Crystal & Space group & System & measured & Method & Result \\
\hline
orthorhombic RuIrO$_4$ & Cmmm, #65 & +1% uniaxial strain along [010] & - & DFT (r2SCAN) & a-axis lattice constant 6.413 angstrom; length of lattice vector b 6.359 angstrom; unit-cell edge length c 3.137 angstrom; mass density 9.275 g/cm³; ⟨d$_{NN}$⟩ 1.960 angstrom; minimum first-shell coordination distance d$_{min}$ of Ru 1.955 angstrom \\
rhombohedral RaPdCl$_6$ & R$\bar{3}$m, #166 & - & - & DFT (r2SCAN) & a-axis lattice constant 9.467 angstrom; unit-cell edge length c 8.176 angstrom; mass density 4.280 g/cm³; ⟨d$_{NN}$⟩ 2.452 angstrom \\
monoclinic InGa$_4$N$_5$ & Cm, #8 & at 1.5 GPa & - & DFT (r2SCAN) & a-axis lattice constant 10.77 angstrom; length of lattice vector b 3.238 angstrom; unit-cell edge length c 7.964 angstrom; mass density 6.369 g/cm³; ⟨d$_{NN}$⟩ 1.961 angstrom; minimum first-shell coordination distance d$_{min}$ of Ga 1.926 angstrom \\
cubic Au$_3$Cu & Pm$\bar{3}$m, #221 & +1% biaxial strain in the (111) plane & unstrained Au3Cu (Pm-3m): a = 4.088 Å (diffraction) & DFT (r2SCAN) & a-axis lattice constant 4.022 angstrom; mass density 16.70 g/cm³; ⟨d$_{NN}$⟩ 2.822 angstrom; minimum first-shell coordination distance d$_{min}$ of Cu 2.822 angstrom; maximum first-shell Cu–neighbour separation r$_{max}$ 2.866 angstrom; (111) out-of-plane strain -1.349 % \\
CdI2-type ZrTe$_2$ & - & +2% uniaxial strain along [11-20] & unstrained ZrTe2 (CdI2 type, P-3m1): a = 3.95 Å; unstrained ZrTe2 (P-3m1): density 6.38 g/cm³ & r2SCAN+D3(BJ) & a-axis lattice constant 3.992 angstrom; unit-cell edge length c 6.672 angstrom; mass density 6.176 g/cm³; ⟨d$_{NN}$⟩ 2.899 angstrom; minimum first-shell coordination distance d$_{min}$ of Te 2.899 angstrom; maximum first-shell Te–neighbour separation r$_{max}$ 2.913 angstrom \\
tetragonal Ba$_2$FePbO$_6$ & P4/mmm, #123 & - & - & DFT (PBEsol) & a-axis lattice constant 4.135 angstrom; unit-cell edge length c 8.126 angstrom; mass density 7.572 g/cm³; ⟨d$_{NN}$⟩ 2.133 angstrom \\
Na2TlNbO4 & I-42m & +1% biaxial strain in the (110) plane & - & hybrid DFT (HSE06) & a-axis lattice constant 5.868 angstrom; unit-cell edge length c 7.961 angstrom; mass density 4.936 g/cm³; ⟨d$_{NN}$⟩ 2.091 angstrom; minimum first-shell coordination distance d$_{min}$ of Tl 2.817 angstrom; maximum first-shell Tl–neighbour separation r$_{max}$ 3.333 angstrom \\
InCdTiCl6 & P312 & - & - & DFT (PBEsol) & a-axis lattice constant 6.597 angstrom; mass density 3.301 g/cm³; ⟨d$_{NN}$⟩ 2.505 angstrom \\
tetragonal Zn$_4$O$_3$S & I$\bar{4}$2m, #121 & - & - & hybrid DFT (HSE06) & a-axis lattice constant 4.815 angstrom; unit-cell edge length c 9.435 angstrom; mass density 5.186 g/cm³; ⟨d$_{NN}$⟩ 2.036 angstrom; minimum first-shell coordination distance d$_{min}$ of O 1.994 angstrom; maximum first-shell O–neighbour separation r$_{max}$ 2.020 angstrom \\
rhombohedral SnPS$_3$ & R$\bar{3}$, #148 & - & SnPS3 (Pc): density 3.56 g/cm³ & r2SCAN+rVV10 & a-axis lattice constant 6.583 angstrom; unit-cell edge length c 19.16 angstrom; mass density 3.407 g/cm³; ⟨d$_{NN}$⟩ 2.205 angstrom \\
cubic MnAgCuAl & F$\bar{4}$3m, #216 & - & - & DFT (PBEsol) & a-axis lattice constant 6.084 angstrom; mass density 7.471 g/cm³; ⟨d$_{NN}$⟩ 2.635 angstrom; minimum first-shell coordination distance d$_{min}$ of Ag 2.635 angstrom; maximum first-shell Ag–neighbour separation r$_{max}$ 2.635 angstrom \\
cubic NaBaCoH$_6$ & F$\bar{4}$3m, #216 & - & - & hybrid DFT (HSE06) & a-axis lattice constant 7.561 angstrom; mass density 3.462 g/cm³; ⟨d$_{NN}$⟩ 1.803 angstrom; minimum first-shell coordination distance d$_{min}$ of Co 1.548 angstrom; maximum first-shell Co–neighbour separation r$_{max}$ 1.548 angstrom \\
C2H12N12O4 & C2/c & at 2 GPa & C2H12N12O4 (C2/c): a = 20.62, b = 4.31, c = 15.051 Å (173 K, X-ray diffraction, on the paper's own axes) & HSE06+D3 & a-axis lattice constant 20.08 angstrom; length of lattice vector b 4.127 angstrom; unit-cell edge length c 14.67 angstrom; mass density 1.752 g/cm³; ⟨d$_{NN}$⟩ 1.131 angstrom; minimum first-shell coordination distance d$_{min}$ of O 0.986 angstrom \\
hexagonal Ca$_5$Ir$_3$S$_{12}$ & P$\bar{6}$2m, #189 & -0.8% uniaxial strain along [1-100] & - & DFT (r2SCAN) & a-axis lattice constant 11.20 angstrom; unit-cell edge length c 3.712 angstrom; mass density 4.755 g/cm³; ⟨d$_{NN}$⟩ 2.488 angstrom; minimum first-shell coordination distance d$_{min}$ of Ca 2.749 angstrom; maximum first-shell Ca–neighbour separation r$_{max}$ 2.931 angstrom \\
SnNb2O6 & C2/c & +4.5% biaxial strain in the (001) plane & SnNb2O6 (C2/c): a = 17.12 Å (film, 20 nm, X-ray diffraction, on the paper's own axes) & DFT (r2SCAN) & a-axis lattice constant 17.95 angstrom; length of lattice vector b 5.109 angstrom; unit-cell edge length c 5.419 angstrom; mass density 5.357 g/cm³; ⟨d$_{NN}$⟩ 1.928 angstrom; minimum first-shell coordination distance d$_{min}$ of Nb 1.845 angstrom \\
Ag3PS4 & I-42m & -2% biaxial strain in the (001) plane & - & hybrid DFT (HSE06) & a-axis lattice constant 5.577 angstrom; unit-cell edge length c 11.17 angstrom; mass density 4.615 g/cm³; ⟨d$_{NN}$⟩ 2.241 angstrom; minimum first-shell coordination distance d$_{min}$ of P 2.047 angstrom; maximum first-shell P–neighbour separation r$_{max}$ 2.047 angstrom \\
monoclinic Ge$_2$TeS$_3$ & C2, #5 & - & - & hybrid DFT (HSE06) & a-axis lattice constant 10.76 angstrom; length of lattice vector b 5.787 angstrom; unit-cell edge length c 6.161 angstrom; mass density 3.689 g/cm³; ⟨d$_{NN}$⟩ 2.287 angstrom; cell angle beta (conventional cell) 120.0 degrees \\
trigonal Ru$_3$PtNi$_2$ & P3m1, #156 & - & - & DFT (PBEsol) & a-axis lattice constant 2.670 angstrom; unit-cell edge length c 12.48 angstrom; mass density 13.27 g/cm³; ⟨d$_{NN}$⟩ 2.535 angstrom \\
monoclinic C$_{10}$H$_4$Br$_2$N$_4$S$_4$ & P2$_1$/c, #14 & - & a = 11.234, b = 6.05, c = 11.38 Å (single crystal, 296 K, single-crystal X-ray diffraction, on the paper's own axes) & rVV10 & a-axis lattice constant 11.37 angstrom; length of lattice vector b 6.050 angstrom; unit-cell edge length c 10.96 angstrom; mass density 2.167 g/cm³; ⟨d$_{NN}$⟩ 1.360 angstrom; cell angle beta (conventional cell) 107.9 degrees \\
monoclinic RbAg$_2$AuS$_2$ & C2/c, #15 & - & - & DFT (r2SCAN) & a-axis lattice constant 10.11 angstrom; length of lattice vector b 5.952 angstrom; unit-cell edge length c 11.32 angstrom; mass density 5.482 g/cm³; ⟨d$_{NN}$⟩ 2.561 angstrom; cell angle beta (conventional cell) 90.95 degrees \\
orthorhombic Cu$_2$MgCl$_4$ & Aem2, #39 & at 1 GPa & - & DFT (PBEsol) & a-axis lattice constant 7.307 angstrom; length of lattice vector b 7.611 angstrom; unit-cell edge length c 10.44 angstrom; mass density 3.355 g/cm³; ⟨d$_{NN}$⟩ 2.271 angstrom; minimum first-shell coordination distance d$_{min}$ of Mg 2.326 angstrom \\
cubic Ni$_7$Sn & Fm$\bar{3}$m, #225 & - & - & DFT (PBEsol) & a-axis lattice constant 7.157 angstrom; mass density 9.595 g/cm³; ⟨d$_{NN}$⟩ 2.530 angstrom; minimum first-shell coordination distance d$_{min}$ of Sn 2.530 angstrom; maximum first-shell Sn–neighbour separation r$_{max}$ 2.530 angstrom \\
triclinic C$_{13}$H$_{16}$Ru & P$\bar{1}$, #2 & at 4 GPa & C13H16Ru (P-1): a = 7.669, b = 8.274, c = 8.549 Å (single crystal, 100 K, single-crystal X-ray diffraction, on the paper's own axes) & r2SCAN+D3(BJ) & a-axis lattice constant 7.213 angstrom; length of lattice vector b 7.775 angstrom; unit-cell edge length c 8.039 angstrom; mass density 2.152 g/cm³; ⟨d$_{NN}$⟩ 1.128 angstrom; minimum first-shell coordination distance d$_{min}$ of Ru 2.103 angstrom \\
rhombohedral Ge$_4$S$_2$SeTe & R3m, #160 & R3m order with 20% unlike pairs & - & DFT (r2SCAN) & a-axis lattice constant 3.912 angstrom; unit-cell edge length c 42.32 angstrom; mass density 4.985 g/cm³; ⟨d$_{NN}$⟩ 2.618 angstrom \\